Calculated properties

PBE predicts that Sc2InAlN4 [R-3m] (R-3m order with 20% unlike pairs) has a relative energy taking the R-3m atomic ordering with 40% unlike-species pairs as zero of -11.38 meV/atom.

PBEsol gives Ga2 N3 Y1 [P-3m1] a CBM effective mass of 0.30 m₀.

PBEsol gives a 2D sheet of bismuth sulphide (Bi2S3) (+2.4% in-plane biaxial strain) a lowest optical phonon frequency at Γ (imaginary shown as negative) of 38.84 1/cm.

PW91 gives C1 Hf1 Si1 W1 [R3m] a mean Fermi speed of 3.681 10⁵ m/s.

PBE+U gives Co6 K2 O7 [Pnnm] a lattice parameter a of 10.87 Å, a b of 11.01 Å and a unit-cell edge length c of 3.375 Å.

r2SCAN gives zinc-blende magnesium selenide a relative energy (rocksalt phase = 0) of -9.28 meV/atom.

PBEsol predicts that Na2 O4 Sn1 Zn1 [C2/m] has an average volume per atom of 11.5 Å^3/atom.

LDA predicts that berndtite (stannic sulfide) [P-3m1] has a computed minimum direct energy gap of 1.602 eV. In experiments on SnS2 (P-3m1), the smallest direct gap is 2.88 eV (CdI2 type, single crystal, forbidden direct transitions, optical absorption).

PBE gives Au1 Co1 In4 [R-3m] ((10-10)-plane biaxial strain: -2.4%) a computed electronic band gap of 0.00 eV.

GFN1-xTB (tight binding) gives ruthenia (RuO2) [P4_2/mnm] ((001)-plane biaxial strain: +2.4%, cell clamped out of plane) an energy relative to the unstrained structure of 14.45 meV/atom and a mean in-plane stress σ_∥ (positive = tensile) of 8.090 GPa.

PET-OMat-S (machine-learned potential) gives AlBN2 [P3m1] (-3% biaxial strain in the (0001) plane) an energy relative to the unstrained structure of 30.04 meV/atom and a mean in-plane stress σ_∥ (positive = tensile) of -20.52 GPa.

HSE06@PBE predicts that MgCdZn2O4 [P3m1] (+1% uniaxial strain along [11-20]) has a computed minimum direct energy gap of 1.921 eV.

PBE predicts that a sheet of Sb has a mean nearest-neighbour distance of 2.858 Å, a z_max − z_min of the atomic positions of 2.819 Å, a lattice parameter a of 4.365 Å, a b of 4.872 Å and a mean Sb-site bond distance (CN = 3) of 2.912 Å.

LDA predicts that a sheet of BiSb3S6 has a mean nearest-neighbour distance of 2.652 Å, a z_max − z_min of the atomic positions of 6.494 Å, a lattice parameter a of 3.867 Å, a b of 6.733 Å and a mean distance between the S site and its first-shell neighbors of 2.766 Å.

rev-vdW-DF2 predicts that B2 N1 P1 [P-6m2] has an elastic constant C44 of 8.34 GPa.

SevenNet-l3i5 (machine-learned potential) gives YSc2In2N5 [Imm2] a lowest optical phonon frequency at Γ (imaginary shown as negative) of 98.71 1/cm.

PBE gives CaLu2Co3Ga8 [Immm] an enthalpy of formation of -0.45 eV/atom.

MACE-MPA-0 (machine-learned potential) gives Hf1 N2 Ti1 [P4/mmm] an average volume per atom of 10.8 Å^3/atom.

PBE gives In2 Mn1 Ni4 Sc1 [R-3m] a lattice parameter a of 4.366 Å, a unit-cell edge length c of 21.40 Å, a density ρ of 7.957 g/cm3, a mean nearest-neighbour distance of 2.617 Å, a shortest Ni–neighbor distance in the first coordination shell of 2.594 Å and a longest Ni bond length in the first coordination shell of 3.184 Å.

LDA gives Sn7Ge [P-43m] (+0.75% biaxial strain in the (110) plane) a density of states within about 0.2 eV of the Fermi energy of 0.047 states/eV per atom, an energy relative to the unstrained structure of 1.187 meV/atom and a mean in-plane stress σ_∥ (positive = tensile) of 0.746 GPa.

SevenNet-0 (machine-learned potential) gives Ni4AlAs3 [P-6m2] an average volume per atom of 14.3 Å^3/atom.

MEAM (force field) predicts that Co4 Fe7 Ni3 [P4/mmm] has an average volume per atom of 11.6 Å^3/atom.

PBE gives Pb2 S1 Se1 [P-4m2] (remark: without LO-TO splitting) a highest phonon wavenumber at q = 0 (without LO–TO splitting) of 195 1/cm.

HSE06@PBE gives Au1 Br2 Cl1 Cs1 [Cm] ((100)-plane biaxial strain: -2%) (remark: doubtful: the step to a band edge, which was taken from another method's bands, may not hold here) a computed minimum direct energy gap of 0.380 eV.

EAM (force field) gives Fe1 Ni1 Pd1 Pt1 [Pmmm] ((010)-plane biaxial strain: -3%) an energy relative to the unstrained structure of 14.67 meV/atom and a mean in-plane stress σ_∥ (positive = tensile) of -6.425 GPa.

rev-vdW-DF2 gives Au1 Pb2 Sb1 Te5 [P3m1] an enthalpy of formation of -0.15 eV/atom.

PET-OMAD-S (machine-learned potential) gives a sheet of WSSe (-2.4% biaxial strain in its plane) (remark: without LO-TO splitting) a highest phonon wavenumber at q = 0 (without LO–TO splitting) of 424 1/cm.

LDA (VWN) gives hexagonal cadmium monosulfide a computed minimum direct energy gap of 0.937 eV. As measured, it has a band gap of 2.4 eV (bulk).

PBE gives H1 In1 O2 [Pmn2_1] ((001)-plane biaxial strain: -2.4%) (remark: without LO-TO splitting) a highest phonon wavenumber at q = 0 (without LO–TO splitting) of 2189 1/cm.

PBE predicts that M'-type yttrium orthotantalate (+0.5% [010] uniaxial strain) has an average volume per atom of 12.6 Å^3/atom. Experiment gives unstrained YTaO4 (P2/c) a volume of 12.21 Å³/atom (diffraction).

PBEsol gives cubic strontium tin oxide [Pm-3m] a direction-averaged optical dielectric constant of 4.294, a n_∞ (orientational average) of 2.072 and a birefringence Δn (n_e − n_o) of 0.000.

EAM (force field) predicts that Fe1 Mo2 [P-3m1] (P-3m1 ordering, 50% unlike pairs) has a relative energy taking the P-3m1 atomic ordering with 67% unlike-species pairs as zero of 39.77 meV/atom.